Compound  Space group  Case  Theory  Result  expt.
Pt3CuAl6  No. 156  -  PBEsol  elastic constant C33 304.7 GPa; elastic constant C44 80.24 GPa; Poisson's ratio (Hill average) 0.272; longitudinal speed of sound in a polycrystal 5.457 km/s; transverse speed of sound in a polycrystal 3.053 km/s; elastic Debye temperature 404.8 K  -
(110)-oriented W2PtPd3 surface  No. 25  t_film = 4.5 Å  r2SCAN  surface energy 2.0 J/m2  -
CaCo2As2  I4/mmm  -  r2SCAN  density of states within about 0.4 eV of the Fermi level 0.481 states/eV per atom; spin polarisation near the Fermi level 7.95 %; largest spin moment on one atom 0.838 μB  ordered moment 0.37 μB (for Co, 10 K, saturation magnetisation)
ordered Mg3Ga0.5Al0.5  No. 123  point defect Pb(Al), substitution level 1/4  r²SCAN+SOC  substitution energy -0.4 eV  -
ordered Cd0.2Zn0.8Se0.2Te0.8  No. 44  -  r2SCAN  mean electron mass 0.11 m_e  -
IrRhNi2  I-4m2  -  SevenNet-0 (machine-learned potential)  lowest optical phonon at the zone centre (negative if imaginary) 164.1 cm⁻¹  -
TiSnS3Se  No. 44  -  AM05  density of states within about 0.4 eV of the Fermi level 0.254 states/eV per atom  -
Hf6NbC4N3  No. 8  neutral point defect V(Hf) (site 5 of 6), 42 atoms/cell  r2SCAN  mean outward shift of the defect site's first shell of neighbours 0.137 Å  -